DFT results

crystal  symmetry  system  theory  remark  result  lab value
(11-20)-oriented trigonal PtSeTe surface  P3m1  film thickness 5.9 Å  GGA-PBE  -  workfunction 5.16 eV  -
B2 NiAl  Pm-3m  (110) surface, 6.0 Å film  LDA  -  average nearest-neighbor distance ⟨dNN⟩ 2.412 Å; geometric slab thickness excluding atomic radii 4.173 Å; shortest interatomic distance d_min 2.361 Å  -
(11-20)-oriented rhombohedral KInS2 surface  R-3m  film thickness 3.9 Å  PET-OMat-S (machine-learned potential)  -  surface energy σ 0.10 J/m2  -
alpha-V2O5  -  -  r²SCAN  -  cell parameter a 3.550 Å; lattice parameter b 11.59 Å; cell parameter along the c axis 4.273 Å; ρ_calc 3.437 g cm⁻³; average nearest-neighbor distance ⟨dNN⟩ 1.697 Å; shortest interatomic distance d_min 1.590 Å  a = 11.512, b = 4.371, c = 3.564 Å (alpha, orthorhombic layered, Pmnm setting, X-ray diffraction, on the paper's own axes), density 3.36 g/cm³ (orthorhombic)
InAlN2  P3m1  Pb substituting for In (site 3 of 3), 1 in 9  r²SCAN  -  M_tot per cell 0.958 Bohr magnetons; maximum atom-resolved spin moment 0.252 Bohr magnetons  -
(10-11)-oriented R8 Si surface  -  d_slab = 15.0 Å, hydrogen termination  GGA-PBEsol  -  E_vac − E_CBM 4.03 eV  -
monoclinic Ti5VC6  C2/m  -  GGA-PBE  -  electronic DOS in a window of about ±0.4 eV centered on the Fermi energy 0.244 states/eV per atom  -
NaSn2  C2/m  neutral Na interstitial, 24-atom cell, Na-rich  PET-MAD-S 1.6 (machine-learned potential)  -  defect formation energy 0.39 eV  -
GaInO3  R32  -  GGA-PBEsol  -  cell volume per atom 11.2 A^3/atom  GaInO3 (P63/mmc): volume 11.42 Å³/atom (diffraction)
(10-10)-oriented wurtzite GaAs surface  -  film thickness 6.9 Å  HSE06@PBE  -  computed band gap Eg 1.70 eV  bulk GaAs (F-43m): band gap 1.42 eV (298 K, direct)
tetragonal Y3InPN3  P4/mmm  -  HSEsol  -  computed band gap Eg 0.00 eV  -
Sr2ZrTiO6  I4/m  (100) surface, 11.4 Å film  GGA-PBE  -  surface energy σ 0.93 J/m2  -
Al3PAs2  Cc  neutral As vacancy (site 1 of 2), 36-atom cell  HSEsol  -  computed largest gap near EF 1.298 eV; computed HOMO-LUMO gap 0.000 eV  -
(110)-oriented 3C-SiC surface  F-43m  d_slab = 15.4 Å, hydrogen termination  GGA-PBEsol  -  E_vac − E_VBM 5.04 eV  -
AgCl  -  (001) film, about 11 Å thick, with Na for the outermost Ag  HSE  -  computed band gap Eg 3.27 eV  -
rhombohedral ZnHfO3  R3c  -  GGA-PBE  doubtful: it includes the strain energy of another functional's geometry  heat of formation -2.56 eV per atom  -